DFT results

Within LDA, Pb2HfZrO6 (P4mm, tetragonal) is found to have a hole mass (harmonic mean over directions) of 0.577 m_e.

Within optB88-vdW, LuCdAlC2 (P-4m2, tetragonal) is found to have a hole mass (harmonic mean over directions) of 0.638 m_e.

strontium stannate (Imma, orthorhombic) (under biaxial strain of -1.5% in the (001) plane) was studied in GGA-PBE, where its longest distance from Sn to its first shell of neighbours equals 2.075 Å and its strain normal to the (001) plane equals 0.986 %.

LuCoSi2O7 (Cmme) was studied in r²SCAN, where its net magnetic moment equals 0.00 μB/atom.

InGaO3 (Cm, monoclinic) was studied in GGA-PBEsol, where its formation energy equals -1.64 eV/atom.

Experimentally, Mn2P2O7 (C2/m) has a = 6.62, b = 8.578, c = 4.538 Å (powder, 296 K, X-ray diffraction, on the paper's own axes). Experimentally, unstrained Mn2P2O7 (C2/m) has a density of 3.707 g/cm³. thortveitite-type Mn2P2O7 (C2/m) (+1% biaxial strain in the (100) plane) was studied in LDA, where its lattice constant a equals 6.515 Å, its lattice constant b equals 8.528 Å, its lattice constant c equals 4.559 Å, its density equals 3.822 g/cm³, its mean distance to the nearest neighbour equals 1.640 Å and its shortest distance from Mn to its first shell of neighbours equals 2.091 Å.

Fe3RuPtNi (P3m1) was studied in LDA (remark: not the ground state), where its net magnetic moment equals 1.09 μB/atom.

Measurements on unstrained InSe (γ (3R), R3m) find a highest zone-centre phonon of 225 cm⁻¹ (single crystal, A1 nonpolar mode, Raman scattering). monoclinic indium monoselenide (under biaxial strain of +3.6% in the (001) plane) was studied in PET-MAD-S 1.6+D3(BJ) (machine-learned potential) (remark: without LO-TO splitting), where its highest zone-center phonon frequency equals 211 cm-1.

Experiment gives NaOH (P21/m) a volume of 10.98 Å³/atom (diffraction). sodium hydroxide (Pbcm, orthorhombic) was studied in SevenNet-0 (machine-learned potential), where its volume equals 10.1 Å³/atom.

NbW2 (I4/mmm, tetragonal) was studied in GGA-PBE, where its density of states within about 0.2 eV of the Fermi level equals 0.406 states/eV per atom, its mean Fermi velocity equals 7.874 10⁵ m/s, its shear modulus (Hill average) equals 115.3 GPa, its Young's modulus (Hill average) equals 300.8 GPa, its elastic constant C11 equals 440.2 GPa and its elastic constant C12 equals 167.1 GPa.

When Mg0.25Zn0.75O (alloy, wurtzite, P63mc) is measured, the band gap is 3.8 eV (film, 300 K, optical absorption). Within PBEsol+D3, ordered Mg0.25Zn0.75O (P3m1, trigonal) is found to have a calculated smallest direct gap of 1.319 eV.

MnCoSb2As2 (Pm, monoclinic) (under 16 GPa) was studied in LDA, where its density of states within about 0.2 eV of the Fermi level equals 0.603 states/eV per atom, its spin polarisation near the Fermi level equals -43.70 % and its largest spin moment on one atom equals 0.570 μB.